Calculated properties

When VW4C5 (#187) is calculated with DFT-PBEsol, the DOS near EF (about ±0.2 eV) is 0.318 states/eV per atom.
When Sn2Mg3As2O2 (#139) is calculated with DFT-PBEsol, the formation energy is -0.94 eV/atom.
When SbI3 (P63) is calculated with DFT (LDA), the directionally averaged hole effective mass (harmonic mean) is 0.951 m_e.
In experiments on BeTe (zinc blende, F-43m), the band gap is 2.8 eV (300 K, indirect, optical reflection). We ran GW (G₀W₀@PBEsol) on wurtzite beryllium telluride and found that its calculated band-gap energy is 3.02 eV.
When Ta2ZrC3 (#71) is calculated with PET-OMAD-S (machine-learned potential), the volume is 11.4 Å³ per atom.
When AuMnP (P-62m) is calculated with MACE-MPA-0 (machine-learned potential), the frequency of the lowest Γ-point optical mode (negative values denote imaginary frequencies) is -55.83 1/cm.
We ran DFT-r2SCAN on ZrN (zirconium mononitride) (#194) (under biaxial strain of -1% in the (11-20) plane) and found that its frequency of the lowest Γ-point optical mode (negative values denote imaginary frequencies) is 182.3 1/cm.
We ran PBE+D3(BJ) on InVSe4 (#31) and found that its unit-cell edge length a is 3.465 angstrom, its b is 6.736 angstrom, its unit cell dimension c is 11.29 angstrom, its crystal density is 6.066 g cm⁻³, its mean distance to the closest neighbouring atom is 2.513 angstrom and its d_min(V–first shell) is 2.402 angstrom.
When unstrained FeTe (P63/mmc) is measured, the volume is 17.67 Å³/atom (diffraction). When hexagonal iron(II) telluride (ε_[0001] = +1%, uniaxial) is calculated with DFT-PBEsol, the volume is 17.4 Å³ per atom.
We ran WC on BaPbTi2O6 (#99) (remark: doubtful: it includes the strain energy of another functional's geometry) and found that its formation energy is -2.98 eV/atom.
We ran PET-OMat-S (machine-learned potential) on ordered In0.5Ga0.5S0.5Se0.5 (#160) (remark: doubtful: it includes the strain energy of another functional's geometry) and found that its formation energy is -0.51 eV/atom.
We ran PW91 on Zr2GeSiO8 (I-4) (+2.4% uniaxial strain along [110]) and found that its volume is 10.5 Å³ per atom.
When ZrTi3O8 (C222) (-1.5% biaxial strain in the (010) plane) is calculated with GFN1-xTB (tight binding), the volume is 10.8 Å³ per atom.
We ran GLLB-SC on matlockite-type BaFCl (#129) and found that its directionally averaged hole effective mass (harmonic mean) is 1.804 m_e.
When ordered In0.5Ga0.5Bi (#123) (+4.5% biaxial strain parallel to (001), zero out-of-plane strain) is calculated with PET-OMat-S (machine-learned potential) (remark: doubtful: it relaxed to a cell whose proportions differ from the given one's by over 8%), the energy relative to the unstrained structure is 26.44 meV atom⁻¹ and the ⟨σ∥⟩ (tension positive) is 2.993 GPa.
When ZnWO4 (zinc tungstate) (#13) (under biaxial strain of -0.5% in the (001) plane) is calculated with DFT-PBEsol, the average electron effective mass is 1.36 m_e.
We ran MACE-MPA-0 (machine-learned potential) on a sheet of ZrTe2 (zirconium ditelluride) (remark: without LO-TO splitting) and found that its maximum zone-center phonon frequency (no LO-TO splitting) is 210 1/cm.
When Ru2Ir5Co5 (#156) is calculated with PET-OMat-S (machine-learned potential), the volume is 13.1 Å³ per atom.
We ran GLLB-SC on Li2CdSiSe4 (#82) (under biaxial strain of +2.4% in the (001) plane) and found that its directionally averaged hole effective mass (harmonic mean) is 0.882 m_e.
We ran PBE+D3(BJ) on ordered W0.5Mo0.5S1.5Se0.5 (#156) (ε_[1-100] = -3%, uniaxial) and found that its volume is 17.6 Å³ per atom.
We ran DFT (LDA) on ScCo6Ge6 (#191) and found that its formation energy is -0.44 eV/atom.
When SrCo2ZrO6 (#123) is calculated with revTPSS, the calculated band-gap energy is 0.00 eV.
When ordered PbS0.5Se0.5 (#129) is calculated with r2SCAN+rVV10, the formation energy is -0.70 eV/atom.
When PdNi3Ge2Si2 (Pm) (+0.75% biaxial strain in the (010) plane) is calculated with DFT-PBE, the unit-cell edge length a is 5.462 angstrom, the b is 3.399 angstrom, the unit cell dimension c is 5.930 angstrom, the crystal density is 7.299 g cm⁻³, the mean distance to the closest neighbouring atom is 2.358 angstrom and the d_min(Pd–first shell) is 2.377 angstrom.